Computed values

Q: What does HSE06 give for barium copper sulfur fluoride (BaCuSF) in P4/nmm (constrained to the BaCuSeF lattice)?
A: The computed smallest direct gap is 2.733 eV.
Experimentally, unstrained BaCuSF (P4/nmm) has an optical gap of 3.2 eV (at about 300 K).

Q: What does r2SCAN give for Hf3Si3N8 in C2?
A: The computed smallest direct gap is 2.255 eV.

Task: estimate the GW (G0W0@PBE) result for AlScO3 in P3m1.
Answer: computed smallest direct gap 5.460 eV

Q: What does HSE06@PBE give for Y2O3 in C2/m (on the lattice of La2O3)?
A: The computed smallest direct gap is 5.139 eV.
Measurements on unstrained Y2O3 (Ia-3) find a band gap of 5.6 eV (approximate).

Task: estimate the PBEsol result for Al2GaP3 in Cc (+3% equibiaxial strain in (001), other strain components zero).
Answer: computed smallest direct gap 1.669 eV

Q: What does PBEsol give for 2H-silicon carbide?
A: The computed smallest direct gap is 3.858 eV.
When SiC (3C, F-43m) is measured, the smallest direct gap is 6.0 eV (298 K).

Task: estimate the HSE06 result for PbZnS2 in P-6m2.
Answer: computed smallest direct gap 0.988 eV

Q: What does GFN1-xTB (tight binding) give for 2H-tungsten diselenide (-0.8% biaxial strain parallel to (0001))?
A: The computed smallest direct gap is 2.092 eV.
In experiments on unstrained WSe2 (P63/mmc), the smallest direct gap is 1.62 eV (spectroscopic ellipsometry).

Q: What does PBE give for 2H-Si0.5Ge0.5?
A: The computed smallest direct gap is 0.476 eV.

Q: What does HSE06@PBE give for B5AlN6 in R3 (+1% strain applied along the [0001] axis)?
A: The computed smallest direct gap is 7.020 eV.

Task: estimate the LDA result for rhombohedral SbI3 in R-3 (+1% biaxial strain in the (0001) plane, other dimensions held).
Answer: computed smallest direct gap 1.945 eV
As measured, unstrained SbI3 (R-3) has a band gap of 2.2 eV.

Task: estimate the HSE06 result for Ag2PbAsI in P3m1.
Answer: computed smallest direct gap 1.032 eV